DFT results

| Crystal | Symmetry | Case | Functional | Remark | Result | experiment |
|---|---|---|---|---|---|---|
| ordered Mg0.2Cd0.2Hg0.6S | Imm2 | - | DFT-PBEsol | - | transverse acoustic velocity v_T in polycrystalline form 1.651 km/s; elastic Debye temperature θ_D 190.5 K | - |
| cubic lead(II) titanate | Pm-3m | started as Pmmm | PET-MAD-S 1.6 (machine-learned potential) | - | total energy with respect to the P4mm structure 26.78 meV/atom | - |
| HfIn3N4 | Pm-3m | - | GFN1-xTB (tight binding) | - | softest optical mode frequency at q = 0 (negative if unstable) -196.1 1/cm | - |
| Na4BiFe3O8 | R-3m | - | PBE+U | - | net magnetization 0.31 μB per atom | - |
| TiSn3S8 | R-3m | - | DFT (LDA) | - | hole effective mass m_h* harmonically averaged over directions 0.776 m_e; isotropic shear modulus μ (Hill approximation) 28.72 GPa; isotropic Young's modulus in the Voigt–Reuss–Hill (VRH) scheme 71.48 GPa; single-crystal elastic constant C11 85.02 GPa; single-crystal elastic constant C12 25.81 GPa | - |
| SnSi2O6 | C2 | -2.4% biaxial strain in the (100) plane | revPBE+D3(BJ) | - | effective mass of electrons 0.57 m_e | - |
| RuCoNi2Al4 | R-3m | +1.6% biaxial strain in the (0001) plane | DFT (LDA) | - | net magnetization 0.00 μB per atom | - |
| CsPbClBr2 | P4/mmm | - | PBE+D3(BJ) | - | hole effective mass m_h* harmonically averaged over directions 0.158 m_e | - |
| beta-tritin tetranitride | - | - | DFT (LDA) | - | volume 15.9 Å3/atom | - |
| α-germanium(II) telluride | R3m | - | MACE-MPA-0 (machine-learned potential) | - | volume 28.6 Å3/atom | GeTe (Fm-3m): volume = 27.27 Å³/atom (diffraction) |
| AlTaNbMo3 | Cmm2 | - | PET-OMat-S (machine-learned potential) | - | heat of formation -0.09 eV per atom | - |
| ordered InP0.5Sb0.5 | Cm | - | DFT (LDA) | - | heat of formation 0.03 eV per atom | - |
| cyclododecasulfur (elemental sulfur) | - | - | DFT (LDA) | - | computed band gap 1.52 eV | S (Fddd): band gap = 2.6 eV (300 K) |
| Mn3Co3Pt2 | P4mm | +1% biaxial strain in the (001) plane | DFT (LDA) | not the ground state | density of states N(E) averaged over approximately E_F ± 0.2 eV 1.154 states/eV per atom; DOS spin polarization near E_F -32.89 %; maximum atom-resolved spin moment 3.436 μB | - |
| cubic strontium hafnium oxide | Pm-3m | - | DFT (LDA) | - | computed band gap 3.69 eV | band gap = 6.1 eV (cubic perovskite) |
| ZnSnO3 (zinc tin trioxide) | R3m | -1.2% biaxial strain in the (0001) plane | rev-vdW-DF2 | - | lattice constant a 3.374 angstrom; cell parameter along the c axis 18.36 angstrom; crystallographic density D_x 6.389 g/cc; average nearest-neighbour interatomic distance 2.046 angstrom; minimum first-shell distance around O 1.993 angstrom; longest O–neighbour distance in the first coordination sphere 2.231 angstrom | - |